DFT results

Q: What does HLE17 give for Sc2TiNbO7 (space group Cm, No. 8) (remark: doubtful: a missing or small moment may come from starting with too little spin, or none)?
A: The density of states within about 0.4 eV of the Fermi level is 0.346 states/eV per atom.

Task: estimate the DFT (LDA) result for GaAlO3 (space group P2_1/m, No. 11) (fixed ScAlO3 cell).
Answer: computed band gap 2.7 eV
When GaAlO3 (alloy, R-3c) is measured, the band gap is 6.45 eV (film, XPS energy-loss onset).

Q: What does DFT-PBEsol give for Zn5S2Se2Te (space group R3m, No. 160) (remark: without LO-TO splitting)?
A: The top optical phonon is 327 cm⁻¹.

Q: What does PET-OMAD-S (machine-learned potential) give for Ti3Nb (space group Cmcm, No. 63)?
A: The volume is 17 Å³ per atom.

Q: What does DFT-PBEsol give for zinc-blende magnesium selenide (space group F-43m, No. 216) (under biaxial strain of +3% in the (001) plane)?
A: The lowest optical phonon at the zone centre (negative if imaginary) is 253.1 cm⁻¹, the mean electronic relative permittivity is 4.793, the long-wavelength refractive index (mean over directions) is 2.189 and the birefringence (extraordinary less ordinary index) is -0.011.
When unstrained MgSe (phase not stated) is measured, the refractive index is 2.42 (at 589 nm). When unstrained MgSe (rock salt, Fm-3m) is measured, the electronic permittivity is 5.9.

Task: estimate the DFT (r2SCAN) result for L12 NbIr3 (+3% axial strain in the [111] direction).
Answer: density of states within about 0.2 eV of the Fermi level 0.362 states/eV per atom, mean Fermi velocity 6.371 10⁵ m/s, energy relative to the unstrained cell 24.50 meV/atom and uniaxial stress, positive in tension 17.18 GPa

Task: estimate the DFT-PBEsol result for SrPbFeBiO6 (space group F-43m, No. 216) (remark: not the ground state).
Answer: energy of formation -1.5 eV per atom

Task: estimate the PBEsol+U result for ThSi2-type yttrium disilicide.
Answer: volume 19 Å³ per atom
In experiments on YSi2 (P6/mmm), the volume is 17.71 Å³/atom (diffraction).

Q: What does hybrid DFT (HSE06) give for AuIn2 (space group C2/c, No. 15)?
A: The computed band gap is 0.0 eV.
In experiments on AuIn2 (Fm-3m), the band gap is 0 eV (a metal, no gap).

Task: estimate the r²SCAN+D4 result for Rb2SeCl4IBr (space group I4mm, No. 107).
Answer: mean electron mass 0.46 electron masses

Task: estimate the hybrid DFT (HSE06) result for NaGeAs (space group R3m, No. 160) (fixed NaGeP cell).
Answer: computed band gap 1.1 eV

Q: What does DFT (r2SCAN) give for CoPt3 (space group Pm-3m) (-3% biaxial strain in the (001) plane)?
A: The density is 18.96 g/cm³, the mean distance to the nearest neighbour is 2.655 Å, the shortest distance from Co to its first shell of neighbours is 2.655 Å, the longest distance from Co to its first shell of neighbours is 2.744 Å and the strain normal to the (001) plane is 3.425 %.